DFT results

Formula; Symmetry; Case; measured; Method; Remark; Volume [Å³ per atom]
BiInS₂; C2/m, #12; under 8 GPa pressure; -; HSE06 hybrid DFT; -; 22.6
Ag2VPO6; C2/m; -2% biaxial strain in the (010) plane; unstrained Ag2VPO6 (C2/m): volume = 12.33 Å³/atom (diffraction); r2SCAN meta-GGA; -; 11.8
SnTe; R3m; -; SnTe (Fm-3m): volume = 31.55 Å³/atom (diffraction); r²SCANh; -; 33.1
Nb2ZnCl6; C2/m; -; -; r²SCAN+D3(BJ); -; 20.6
P₄O₂S₂TeSe; Cm, #8; -; -; r²SCAN+D3(BJ); -; 19.2
HfIn₄O₈; C2/m, #12; -; -; HSE06 hybrid DFT; -; 14.6
SiSeS; P2/m, #10; -; -; DFT-LDA; -; 19.2
Pt₃Ti₂; C2/m, #12; -; -; SOGGA; -; 14.9
CdRbClBr₂; P2₁/m, #11; (001) in-plane biaxial strain of +0.75%; -; r2SCAN meta-GGA; -; 32.9
Ni4AlGe3; Im-3m; -; -; r²SCAN+rVV10; -; 12.1
SrRbH₂F; P4/mmm, #123; -; -; WC; -; 21.1
Pd₄PtNiMg₆; I4/mmm, #139; -0.8% uniaxial strain parallel to [001]; -; r2SCAN meta-GGA; -; 15.3
AuPt₂; P3̄m1, #164; -; -; MS0; -; 15.3
AlGaB₂As₄; Amm2, #38; -; -; SevenNet-l3i5 (machine-learned potential); -; 17.9
Au2CuSn; P4/mmm; -; -; r²SCAN+SOC; -; 17.3
B2 TiRu; Pm-3m; -; volume = 14.47 Å³/atom (diffraction); DFT-LDA; -; 13.8
half-Heusler IrHfSb; -; -; -; SCAN; -; 20.2
AlMo; P4/nmm, #129; -; -; WC; -; 15.2
MgSrBaTeO₆; Cm, #8; -; -; HSE06 hybrid DFT; doubtful; 12.9
Ca2IrInN; P4/mmm; -; -; PET-OMat-S (machine-learned potential); -; 20.5
In₂PTe; P4/mmm, #123; -; -; SCAN; -; 25.2
Ta2W2Ru; P-1; -; -; MS-PBEl; -; 16.0
ZnAu₃Sc₂; P3̄m1, #164; -; -; r²SCAN+SOC; -; 18.0
TiHfSe₂Te₂; P2/m, #10; -1% uniaxial strain parallel to [010]; -; DFT-LDA; -; 23.9